Calculated properties

With WC, we obtain for CoPd3 (space group No. 123) a magnetization M of 0.70 μ_B/atom. In the lab, CoPd3 (alloy, Fm-3m) shows a saturation moment per atom of 0.85 μB (magnetic induction).

Calculations on Ni2Cu3Al (space group Pm) with DFT (PBE) yield a magnetization M of 0.09 μ_B/atom.

Calculations on chromium(III) telluride (Cr2Te3) (space group No. 148) with DFT (PBEsol) yield a magnetization M of 0.02 μ_B/atom. As measured, Cr2Te3 (P-31c) has a net moment of 0.8 μB/atom (from magnetisation measurements).

With DFT (PBEsol), we obtain for Mn2ZnTe3 (space group No. 164) (under uniaxial strain of -0.5% in the [0001] direction) a magnetization M of 1.35 μ_B/atom.

With DFT (PBEsol), we obtain for ScTaTi4 (space group No. 216) a magnetization M of 1.05 μ_B/atom.

Calculations on ScBi2FeO6 (space group No. 146) (ε_biax = -1% in the (0001) plane) with DFT (PBE) yield a magnetization M of 0.50 μ_B/atom.

Calculations on FeCo2NiB4 (space group No. 6) with r2SCAN meta-GGA yield a magnetization M of 0.10 μ_B/atom.

With PBE+U, we obtain for MnBiVO5 (space group No. 2) a magnetization M of 0.62 μ_B/atom.

With AM05, we obtain for Fe3Si (space group Fm-3m) (on the lattice of Fe3Ga) a magnetization M of 1.30 μ_B/atom. Experiment gives unstrained Fe3Si (DO3, Fm-3m) a saturation moment per atom of 1.2 μB (extrapolated to 0 K).

Calculations on FePdPt2 (space group No. 47) (applied [010]–[100] shear of +0.75%) with DFT (PBEsol) yield a magnetization M of 0.00 μ_B/atom.

Calculations on Fe2NiB3 (space group No. 63) (ε_biax = -4.5% in the (001) plane) with DFT (PBE) yield a magnetization M of 0.11 μ_B/atom.

Calculations on antiperovskite Fe3NiN with DFT-LDA yield a magnetization M of 1.08 μ_B/atom. As measured, Fe3NiN (Pm-3m) has a saturation moment per atom of 1.43 μB (powder).

Calculations on CoPtNi2 (space group No. 166) with DFT (PBE) yield a magnetization M of 0.85 μ_B/atom.

Calculations on Pd2Fe3 (space group I4/mmm) with DFT (PBE) yield a magnetization M of 1.76 μ_B/atom.

With DFT (PBE), we obtain for La2NiSiO6 (space group No. 123) a magnetization M of 0.05 μ_B/atom.

Calculations on PdNi (space group No. 166) with DFT (PBEsol) yield a magnetization M of 0.53 μ_B/atom.

With RPBE, we obtain for HgMnS2 (space group No. 8) (ε_biax = -2.4% in the (001) plane) a magnetization M of 0.00 μ_B/atom.

Calculations on CaMnN2 (space group P63/mmc) (spins alternating (10-10) planes) with rSCAN yield a magnetization M of 0.00 μ_B/atom.

With DFT (PBE), we obtain for BeCo2O3 (space group No. 44) (-3% (001) biaxial strain, out-of-plane dimension fixed) a magnetization M of 0.00 μ_B/atom.

With r2SCAN meta-GGA, we obtain for Fe3CoNi8 (space group P2/m) (+2.25% uniaxial strain along [001], other dimensions held) a magnetization M of 1.41 μ_B/atom.

With r2SCAN+rVV10, we obtain for La2CoZrO6 (space group No. 225) (remark: not the ground state) a magnetization M of 0.30 μ_B/atom.

With DFT (PBEsol), we obtain for K3Mo2OBr10 (space group No. 139) a magnetization M of 0.19 μ_B/atom.

Calculations on MoVSe4 (space group No. 65) with r2SCAN+rVV10 yield a magnetization M of 0.28 μ_B/atom.

Calculations on NaLaVO4 (space group No. 107) (FM spin arrangement) with DFT (PBE) yield a magnetization M of 0.11 μ_B/atom.

With DFT (PBE), we obtain for MnFe2Co3Ni6 (space group No. 25) a magnetization M of 1.37 μ_B/atom.

With WC, we obtain for Cs3FeF6 (space group No. 225) a magnetization M of 0.50 μ_B/atom.

With r2SCAN meta-GGA, we obtain for hcp Ni (space group P63/mmc) (spins ferromagnetic) a magnetization M of 0.68 μ_B/atom. Experimentally, Ni (fcc, Fm-3m) has a saturation moment per atom of 0.6 μB.

Calculations on CoPd2Mn (space group No. 8) with DFT (PBE) yield a magnetization M of 1.57 μ_B/atom.

Calculations on alpha-iron trifluoride (ε_biax = -1.5% in the (0001) plane) with r2SCAN meta-GGA yield a magnetization M of 0.00 μ_B/atom.

With r2SCAN meta-GGA, we obtain for CrMn2Se3 (space group C2/m) a magnetization M of 0.17 μ_B/atom.

With DFT (PBEsol), we obtain for TiCo6Ge3Si3 (space group No. 156) (ε_biax = -1% in the (0001) plane) a magnetization M of 0.02 μ_B/atom.

Calculations on WVSb2 (space group P-6m2) with DFT (PBEsol) yield a magnetization M of 0.00 μ_B/atom.